Calculations on Rh3Ni3Cu2Al8 in P4/mmm with DFT (PBEsol) yield a ΔH_f of -0.70 eV/atom.
Calculations on intermetallic WCu4 in I4/m, no. 87 with r2SCAN meta-GGA yield a ΔH_f of 0.40 eV/atom.
Calculations on 4H-SiC in P63mc (+4.5% shear strain between [1-100] and [11-20]) with DFT (PBEsol) yield a hole effective mass (harmonic mean over directions) of 0.667 m0, a strain-induced change in total energy of 12.49 meV/atom and a shear component of the stress tensor of 8.533 GPa. Experimentally, unstrained SiC (4H, P63mc) has a hole mass of 1 m_e (density-of-states).
Calculations on scandium antimonide (ScSb) in P2_13, no. 198 with PET-OMat-S (machine-learned potential) yield a longitudinal sound velocity v_l (polycrystalline) of 4.570 km/s, an aggregate shear-wave velocity V_S of 2.659 km/s and a θ_D from elastic constants of 306.0 K.
With rev-vdW-DF2, we obtain for Mg2SnGeS6 in R3, no. 146 a volume of 20.1 Å^3/atom.
Calculations on Sr2CoO3Cl in P4/nmm, no. 129 (ferromagnetic) with HISS yield a net magnetization of 0.29 μB per atom.
Calculations on C8H14O4 in P1 (+1% biaxial strain in the (010) plane) with rVV10 yield a calculated energy band gap of 4.96 eV.
With r2SCAN meta-GGA, we obtain for Na2SeO4 in Cmcm, no. 63 (under uniaxial strain of -1.5% in the [010] direction) a hole effective mass (harmonic mean over directions) of 3.177 m0, a strain-induced change in total energy of 0.761 meV/atom and a uniaxial stress (tension positive) of -0.995 GPa.
With r2SCAN0, we obtain for beta-SnS in Cmcm, no. 63 ((010)-plane biaxial strain: -2%) a calculated energy band gap of 1.03 eV. Experiment gives unstrained SnS (orthorhombic, Pnma) a band gap of 1.09 eV (300 K, direct).
With r2SCAN meta-GGA, we obtain for hexagonal InGaO3 in P63/mmc a volume of 11.6 Å^3/atom. As measured, InGaO3 (P63/mmc) has a volume of 11.42 Å³/atom (diffraction).
Calculations on InAl2GaP3Sb in Imm2, no. 44 with HSE06 hybrid DFT yield a calculated energy band gap of 1.23 eV.
With DFT (PBEsol), we obtain for intermetallic Fe2Co7Pt3 in Cm, no. 8 ((001)-plane biaxial strain: -3%) a net magnetization of 1.47 μB per atom.
With mBJ, we obtain for ordered Mg0.125Zn0.875Te in I-42m, no. 121 a calculated min. direct gap of 2.492 eV.
With DFT-LDA, we obtain for HfTiN2H2 in P4mm, no. 99 a ΔH_f of -1.04 eV/atom.
Calculations on cesium zinc phosphide (CsZnP) in P-6m2, no. 187 with r2SCAN+D3(BJ)+SOC yield a volume of 27.7 Å^3/atom.
Calculations on vanadium tin platinum selenide (VSnPtSe6) in Cm, no. 8 (ferromagnetic) with HSE12 yield a net magnetization of 0.16 μB per atom.